DFT results

Compound & Space group & Case & experiment & Method & Remark & Result \\
\hline
InAuPtCa & #160 & - & - & r2SCAN & - & resistivity times mean free path, ρλ (in the basal plane) 9.898 10⁻¹⁶ Ω m²; resistivity times mean free path, ρλ (along c) 22.28 10⁻¹⁶ Ω m² \\
Ni$_{4}$CoFeTa$_{2}$ & #65 & - & - & PBEsol & - & energy of mixing from TaCoNi2 and TaFeNi2 in the I4/mmm structure 5.493 meV/atom; Poisson's ratio (Hill average) 0.309; longitudinal speed of sound in a polycrystal 5.542 km/s; transverse speed of sound in a polycrystal 2.915 km/s; elastic Debye temperature 425.0 K \\
Pt$_{3}$Mo & #123 & - & - & HSEsol & - & theoretical band gap 0.00 eV \\
In$_{6}$ZrLi & #123 & - & - & HSE06 & - & density of states within about 0.2 eV of the Fermi level 0.328 states/eV per atom \\
pyrite-type SiO$_{2}$ & - & at a pressure of 1.5 GPa & SiO2 (phase not stated) at ambient pressure: band gap = 8.8 eV & HSE06 & - & theoretical band gap 6.72 eV \\
AgInSn & Amm2 & - & - & SCAN+rVV10 & - & density of states within about 0.2 eV of the Fermi level 0.378 states/eV per atom; mean Fermi velocity 10.27 10⁵ m/s \\
SrSbS2Cl & C2/m & - & - & r2SCAN & - & volume 29.2 Å³/atom \\
Hf$_{3}$BN & #160 & - & - & HSE06 & - & theoretical band gap 0.00 eV \\
TlAgGeCl$_{6}$ & #149 & - & - & AM05 & - & electron effective mass 1.29 m_e \\
SrBiAsO6 & P312 & +2.4% biaxial strain in the (0001) plane, other dimensions held & - & PET-OMAD-S (machine-learned potential) & - & lowest optical phonon at the zone centre (negative if imaginary) 109.5 cm⁻¹ \\
C$_{2}$HgN$_{2}$S$_{2}$ & #12 & at a pressure of 0.5 GPa & C2HgN2S2 (C2/m) at ambient pressure: highest zone-centre phonon = 2112 cm⁻¹ (Raman spectroscopy) & PET-OMAD-S+D3(BJ) (machine-learned potential) & without LO-TO splitting & highest zone-center phonon 2094 cm-1 \\
SnAuW$_{4}$C$_{2}$ & #187 & - & - & PET-OMAD-S (machine-learned potential) & doubtful: the cell is unstable against strain in DFT & elastic constant C11 290.7 GPa; elastic constant C12 154.9 GPa; elastic constant C13 175.4 GPa; elastic constant C33 308.0 GPa; elastic constant C44 -0.25 GPa \\